First-principles data

| Crystal | Space group | Case | Method | Remark | Result | experiment |
|---|---|---|---|---|---|---|
| Y2Pt3NiAl2 | P3m1 | - | r²SCAN+rVV10 | - | ΔE_f -1.07 eV atom⁻¹ | - |
| LiNbRhTl | F4̄3m, no. 216 | - | PBEsol | doubtful | mean clamped-ion dielectric constant 27.36; long-wavelength refractive index n_∞ averaged over polarisation directions 5.230 | - |
| Cs₂PbSe₂O₈ | R3̄m, no. 166 | - | r2SCAN | without LO-TO splitting | highest-frequency Γ mode without LO–TO splitting 911 cm-1 | - |
| wurtzite gallium arsenide | P6₃mc, no. 186 | - | bond-order (force field) | - | atomic volume 22.7 Å^3/atom | GaAs (F-43m): volume 22.59 Å³/atom (diffraction) |
| RhPt | P4/mmm, no. 123 | - | LDA | without LO-TO splitting | highest-frequency Γ mode without LO–TO splitting 226 cm-1 | - |
| AuCdGaTe3 | Cm | - | GAM | - | lowest optical phonon frequency at Γ (imaginary shown as negative) 18.58 cm-1 | - |
| CoFeSb | P4/nmm, no. 129 | - | PBEsol | - | electronic density of states near the Fermi level (within about 0.2 eV) 1.147 states/eV per atom; electron spin polarization in an energy window around E_F -39.03 %; isotropic shear modulus μ (Hill approximation) 53.16 GPa; polycrystalline Young's modulus (Hill) 137.8 GPa; second-order elastic constant C11 143.8 GPa; second-order elastic constant C12 75.50 GPa | - |
| RbPS₃ | Immm, no. 71 | - | SCAN+rVV10 | - | ΔE_f -0.88 eV atom⁻¹ | - |
| BaLi₂SiTe₃Se | Cm, no. 8 | - | PBEsol | - | ρ 4.621 g/cm3; average nearest-neighbor distance ⟨d_NN⟩ 2.594 Å; a-axis length 8.567 Å; length of lattice vector b 10.52 Å; cell parameter along the c axis 6.628 Å; cell angle beta (conventional cell) 129.5 ° | - |
| Mg₂Sc₂Zr | I4/mmm, no. 139 | - | PBEsol | - | ρλ perpendicular to the c-axis 12.38 10⁻¹⁶ Ω m²; bulk resistivity × MFP, c direction 27.66 10⁻¹⁶ Ω m²; polycrystalline Poisson's ratio ν (Hill average) 0.243; polycrystalline longitudinal sound velocity 5.476 km/s; transverse acoustic velocity v_T in polycrystalline form 3.191 km/s; Θ_D (elastic) 371.9 K | - |
| K₅AgO₂Po | P4/mmm, no. 123 | - | PET-MAD-S 1.6 (machine-learned potential) | - | atomic volume 30.2 Å^3/atom | - |
| Zr2PdAl3 | R-3m | +1.5% uniaxial strain along [1-100] | LDA | - | electronic density of states near the Fermi level (within about 0.2 eV) 1.005 states/eV per atom | - |
| MoCu₄Al₃ | P4/mmm, no. 123 | at the lattice parameters of MoRu₄Al₃ | PBEsol+SOC | - | electronic density of states near the Fermi level (within about 0.2 eV) 0.641 states/eV per atom; largest local magnetic moment (spin contribution) 0.391 μ_B; maximum absolute m_orb over all atomic sites 0.028 μ_B | - |
| Zn3InAl | P63mc | - | LDA | doubtful: the k-mesh, or the interpolation on it, may be too coarse | electronic density of states near the Fermi level (within about 0.2 eV) 0.367 states/eV per atom | - |
| Pd₉Al₂In | Immm, no. 71 | - | PET-MAD-S 1.6 (machine-learned potential) | - | bulk modulus 148 GPa | - |
| TiCoCuGa | F-43m | at 4 GPa | PBEsol+SOC | - | electronic density of states near the Fermi level (within about 0.2 eV) 0.905 states/eV per atom | - |
| SnPtSe4 | Imma | - | r2SCAN | - | reciprocal of the direction-averaged inverse hole effective mass 0.543 m_0 | - |
| ordered As₀.₅P₁.₅Bi | Cm, no. 8 | - | r²SCAN+D3(BJ) | - | average bond length from P to its 3 closest atoms 2.418 Å; average bond length from Bi to its 3 closest atoms 2.699 Å | - |
| Sr₆AsN | C2/m, no. 12 | - | HSE06 | - | atomic volume 40.2 Å^3/atom | - |
| Mg₃Ir₂ZnSi₂ | P3m1, no. 156 | - | PET-OMat-S (machine-learned potential) | - | isotropic shear modulus μ (Hill approximation) 69.96 GPa; polycrystalline Young's modulus (Hill) 174.3 GPa; second-order elastic constant C11 249.8 GPa; second-order elastic constant C12 112.1 GPa; second-order elastic constant C13 48.92 GPa; second-order elastic constant C33 159.1 GPa | - |
| ScCdGa | P6̄m2, no. 187 | - | r2SCAN | - | ΔE_f -0.42 eV atom⁻¹ | - |
| Sr3AsBr3 | Pm-3m | - | optB88-vdW | - | ΔE_f -2.29 eV atom⁻¹ | - |
| YCd₂AsO₆ | R3, no. 146 | - | SevenNet-0 (machine-learned potential) | - | lowest optical phonon frequency at Γ (imaginary shown as negative) 70.65 cm-1 | - |
| TlCdAsCl6 | P312 | - | LDA | - | effective mass of electrons 1.31 m_0 | - |